ScTa5C5 (space group C2/m)
functional: DFT-r2SCAN
compression modulus: 279 GPa

cubic Ti$_{6}$HgTl (space group #200)
functional: DFT-r2SCAN
compression modulus: 116 GPa

K3GdI6 (space group P21/c)
functional: r2SCAN+rVV10
compression modulus: 13 GPa

O'3-NaNiO2 (space group C2/m)
functional: r2SCAN+U+rVV10
compression modulus: 132 GPa
expt.: bulk modulus 119.6 GPa (monoclinic Jahn-Teller distorted layered, 290 K, high-pressure neutron powder diffraction)

orthorhombic NbGaGe (space group #63)
functional: r2SCAN+rVV10
compression modulus: 149 GPa

rhombohedral InGeO$_{2}$ (space group #166)
functional: DFT-r2SCAN
compression modulus: 122 GPa

rhombohedral Mo$_{3}$N$_{2}$ (space group #166)
functional: DFT-PBEsol
compression modulus: 347 GPa

L12 CoPt$_{3}$
functional: DFT-r2SCAN
compression modulus: 243 GPa

rhombohedral ZnGa$_{4}$P$_{4}$S (space group #160)
functional: DFT-r2SCAN
compression modulus: 85 GPa

monoclinic TlZnAsO$_{4}$ (space group #4)
functional: r2SCAN+rVV10
compression modulus: 46 GPa

orthorhombic GdCuZn$_{2}$ (space group #62)
functional: r2SCAN+rVV10
compression modulus: 86 GPa

La2Rh2In (space group P4/mbm)
functional: DFT-r2SCAN
compression modulus: 85 GPa

rhombohedral Zr$_{3}$NbC$_{4}$ (space group #166)
functional: r2SCAN+rVV10
compression modulus: 254 GPa

cubic V$_{2}$SiO$_{4}$ (space group #227)
functional: DFT-r2SCAN
compression modulus: 207 GPa

Mg6GaGe2 (space group Immm)
functional: DFT-r2SCAN
compression modulus: 52 GPa

triclinic Li$_{7}$TaO$_{6}$ (space group #1)
functional: DFT-r2SCAN
compression modulus: 100 GPa